Computed values

NiBNP (P-6m2), biaxially strained by -1.2% in the (0001) plane | rev-vdW-DF2 | average volume per atom 13.5 Å3/atom
tricobalt tetrasulfide (Co3S4) (Fd-3m), biaxially strained by -1.5% in the (110) plane | PET-MAD-S 1.6 (machine-learned potential) | average volume per atom 13.9 Å3/atom; vs expt.: unstrained Co3S4 (Fd-3m): volume 14.91 Å³/atom (diffraction)